Calculated properties

Crystal & Space group & Case & Theory & Remark & Result & observed \\
\hline
monoclinic KAg$_2$PO$_3$S & Cm, #8 & - & r2SCAN+D3(BJ) & - & calculated band gap 1.75 eV & - \\
trigonal ZnHfN$_2$ & P3m1, #156 & under an applied pressure of 15 GPa & HSE06 hybrid DFT & - & calculated band gap 3.43 eV & - \\
tetragonal CrPt$_2$Pd & P4/mmm, #123 & - & DFT (PBEsol) & - & K$_0$ 241 GPa & - \\
monoclinic ordered Hf$_{0.5}$Zr$_{0.5}$SeS$_{0.25}$Te$_{0.75}$ & Pm, #6 & - & HSE06+D3(BJ) & doubtful: the cell and its end members may not have kept one structure & energy relative to the composition-weighted average of Hf$_2$Zr$_2$S$_5$Te$_3$ and Hf$_2$Zr$_2$Se$_5$Te$_3$ in their Pm forms 1.100 meV per atom & - \\
hexagonal Sc$_4$SnN$_2$Se & P-6m2, #187 & - & DFT (PBEsol) & - & C33 247.8 GPa; C44 87.10 GPa; VRH Poisson's ratio 0.215; polycrystalline longitudinal elastic wave velocity v$_l$ 6.743 km/s; transverse wave speed c$_T$ in a polycrystalline solid 4.062 km/s; Θ$_D$ (elastic) 533.4 K & - \\
hexagonal W$_2$RuN & P-6m2, #187 & - & DFT (PBEsol) & - & ΔE$_f$ -0.18 eV atom⁻¹ & - \\
rhombohedral ordered In$_{0.6}$Ga$_{0.4}$As$_{0.2}$Sb$_{0.8}$ & R3m, #160 & -1.5% [0001] uniaxial strain & SOGGA & - & energy difference ΔE with respect to the unstrained lattice 1.741 meV per atom; uniaxial stress σ (positive in tension) -1.174 GPa & - \\
Pd2CuIn & P4/mmm & - & r2SCAN meta-GGA & - & Θ$_D$ (elastic) 312.4 K & - \\
tetragonal TaAu$_3$ & I4/mmm, #139 & - & r2SCAN meta-GGA & - & calculated band gap 0.00 eV & - \\
orthorhombic strontium tin oxide & Imma, #74 & shear strain of +2.25% between the [010] and [100] directions & HSE06+BSE & - & refractive index at 589 nm including excitonic effects 2.056 & - \\
BaSrPtSi & R3m & on the lattice of BaSrPtGe & SCAN & - & calculated band gap 0.00 eV & - \\
tetragonal Au$_2$PdIn & I4/mmm, #139 & - & r2SCAN meta-GGA & - & calculated band gap 0.00 eV & - \\
hexagonal TeAsCl & P6$_3$mc, #186 & +1.2% [1-100] uniaxial strain & HSE06+D3 & without LO-TO splitting & highest phonon wavenumber at q = 0 (without LO–TO splitting) 266 1/cm & - \\
WPt5 & P2/m & - & DFT (PBEsol) & - & density of states within about 0.4 eV of the Fermi energy 0.882 states/eV per atom & - \\
hexagonal Ca$_3$NBi & P6$_3$/mmc, #194 & - & HSE06 hybrid DFT & - & calculated band gap 0.89 eV & - \\
Ca4Rh2NiPdZn2 & Cm & - & r2SCAN meta-GGA & - & density of states within about 0.4 eV of the Fermi energy 0.437 states/eV per atom; ω$_{max}$(Γ) of the simulation cell 233.5 1/cm; energy relative to the composition-weighted average of Ca$_2$RhPdZn and Ca$_2$RhNiZn in their Imm2 forms 3.903 meV per atom & - \\
cubic ordered Mg$_{0.25}$Hg$_{0.75}$S & P-43m, #215 & - & r2SCAN meta-GGA & - & calculated direct band gap 0.771 eV & - \\
rhombohedral ordered In$_{0.625}$Ga$_{0.375}$P & R3m, #160 & - & r2SCAN meta-GGA & without LO-TO splitting & highest phonon wavenumber at q = 0 (without LO–TO splitting) 376 1/cm & - \\
trigonal Ag$_3$AuSn$_2$ & P-3m1, #164 & - & HSE06 hybrid DFT & - & density of states within about 0.2 eV of the Fermi energy 0.274 states/eV per atom & - \\
rock salt indium monophosphide & - & - & GFN1-xTB (tight binding) & - & mean atomic volume 20.1 Å^3/atom & InP (F-43m): volume 25.03 Å³/atom (diffraction) \\
monoclinic SnSb$_2$O$_6$ & C2/c, #15 & - & DFT (PBEsol) & - & VRH Poisson's ratio 0.242; polycrystalline longitudinal elastic wave velocity v$_l$ 5.289 km/s; transverse wave speed c$_T$ in a polycrystalline solid 3.087 km/s; Θ$_D$ (elastic) 435.2 K & - \\
tetragonal CaMn$_2$Bi$_2$ & I4/mmm, #139 & under an applied pressure of 0.5 GPa & optB86b-vdW & - & mean atomic volume 24.7 Å^3/atom & - \\
triclinic ordered CdSn$_{0.5}$Si$_{0.5}$As$_{0.5}$Sb$_{1.5}$ & P1, #1 & - & DFT (PBEsol) & - & ΔE$_f$ 0.02 eV atom⁻¹ & - \\
CrVO4-type aluminum orthophosphate & - & - & HSE06+BSE & - & binding energy of the lowest Q = 0 exciton 0.762 eV; lowest dipole-allowed exciton energy 6.651 eV; refractive index at 589 nm including excitonic effects 1.690 & AlPO4 (berlinite, hexagonal, P3121): refractive index 1.529 (at 589 nm) \\
BaLu2As2 & I4/mmm & - & HSE06 hybrid DFT & - & ΔE$_f$ -1.08 eV atom⁻¹ & - \\
hexagonal CaCo$_3$SnGe & P-6m2, #187 & - & HSE06 hybrid DFT & - & C33 267.3 GPa; C44 88.58 GPa; VRH Poisson's ratio 0.257; polycrystalline longitudinal elastic wave velocity v$_l$ 5.519 km/s; transverse wave speed c$_T$ in a polycrystalline solid 3.155 km/s; Θ$_D$ (elastic) 413.9 K & - \\
monoclinic Al$_3$BNP$_3$ & Cm, #8 & under an applied pressure of 6 GPa & r2SCAN meta-GGA & - & frequency of the lowest Γ-point optical mode (negative values denote imaginary frequencies) 109.9 1/cm & - \\
hexagonal YRh$_3$Al$_2$ & P6/mmm, #191 & - & BEEF-vdW & - & mean atomic volume 17.2 Å^3/atom & - \\
triclinic La$_2$YMoO$_6$ & P1, #1 & - & HISS & not the ground state & mean atomic volume 15.5 Å^3/atom & - \\
cubic ordered Sr$_3$Sn$_{0.5}$Ge$_{0.5}$O & Fm-3m, #225 & - & MACE-MPA-0+D3(BJ) (machine-learned potential) & doubtful: the cell and its end members may not have kept one structure & energy relative to the composition-weighted average of Sr$_3$SnO and Sr$_3$GeO in their Pm-3m forms 5.980 meV per atom & - \\
CO2 & C2 & -3% biaxial strain in the (001) plane & DD-r2SCANH & - & calculated direct band gap 12.90 eV & - \\
hexagonal ordered Fr$_3$OI$_{0.5}$Br$_{0.5}$ & P-6m2, #187 & - & r2SCAN meta-GGA & - & ω$_{max}$(Γ) of the simulation cell 301.9 1/cm; energy relative to the composition-weighted average of Fr$_3$OI and Fr$_3$OBr in their P63/mmc forms 2.163 meV per atom & - \\